Calculations on trigonal TaTi$_{2}$O$_{6}$ (space group P-31m) (33% unlike-species pairs, P-31m ordering) with r2SCAN yield a volume of 11.0 Å³ per atom.

Calculations on Ca2CdO3 (space group C2/m) with r2SCAN yield a mean electron mass of 0.35 electron masses.

Calculations on tetragonal ordered Ga$_{0.2}$Al$_{0.8}$P$_{0.4}$As$_{0.6}$ (space group I-4m2) with PBEsol yield a volume of 21.8 Å³ per atom.

With SCAN0, we obtain for orthorhombic PbAg$_{2}$GeO$_{4}$ (space group I222) a calculated smallest direct gap of 3.371 eV.

Calculations on trigonal Ga$_{3}$Al$_{2}$SbN$_{3}$As$_{3}$ (space group P31m) with PBEsol yield an energy of formation of -0.03 eV per atom.

With r2SCAN, we obtain for cubic V$_{6}$CrGe (space group Pm-3) a lattice constant a of 4.707 Å, a density of 6.851 g/cm³, a mean distance to the nearest neighbour of 2.367 Å, a shortest distance from V to its first shell of neighbours of 2.279 Å and a longest distance from V to its first shell of neighbours of 2.883 Å.

Calculations on triclinic C$_{22}$H$_{12}$N$_{2}$O$_{2}$S (space group P-1) (under 1.5 GPa pressure) with r²SCAN+D3(BJ) yield a volume of 9.0 Å³ per atom. When C22H12N2O2S (P-1) at ambient pressure is measured, the volume is 10.21 Å³/atom (173 K, diffraction).

Calculations on monoclinic CdSbSe$_{2}$Cl (space group C2/m) with PBEsol yield a mean electron mass of 0.25 electron masses.

With SevenNet-l3i5 (machine-learned potential), we obtain for tetragonal Y$_{4}$CGe$_{2}$ (space group I4/mmm) a bulk modulus of 72 GPa.

With PBEsol, we obtain for orthorhombic Cu$_{2}$ZnSnS$_{4}$ (CZTS) (space group Ama2) (uniaxial strain ∥ [100]: +0.8%) a reflectance at 589 nm of 25.00 %, a refractive index at 589 nm of 2.770, an extinction coefficient at 589 nm of 0.749, a refractive index at 193 nm of 2.137 and an extinction coefficient at 193 nm of 2.113. When unstrained Cu2ZnSnS4 (I-4) is measured, the refractive index is 2.817 (at 590.4 nm, 300 K, spectroscopic ellipsometry).

Calculations on orthorhombic ordered Sn$_{0.5}$Ge$_{0.5}$Se (space group Imma) with PET-OMAD-S (machine-learned potential) yield an energy of formation of -0.33 eV per atom.

Calculations on rhombohedral PdRu$_{6}$ (space group R-3m) with PET-OMAD-S (machine-learned potential) (remark: without LO-TO splitting) yield a top optical phonon of 242 cm⁻¹.

Calculations on SnGePb4 (space group P-3m1) with BLYP yield a density of states within about 0.4 eV of the Fermi level of 0.298 states/eV per atom.

Calculations on orthorhombic Au$_{7}$AgCoSn$_{3}$ (space group Imm2) with HISS (remark: doubtful) yield a net moment of 0.15 μB per atom.

With MACE-MPA-0 (machine-learned potential), we obtain for Pb2SnTi3O9 (space group P4/mmm) an energy of formation of -2.41 eV per atom.

Calculations on rhombohedral Cu$_{4}$GeTe$_{5}$ (space group R-3m) with PBEsol (remark: doubtful) yield a density of states within about 0.2 eV of the Fermi level of 0.525 states/eV per atom.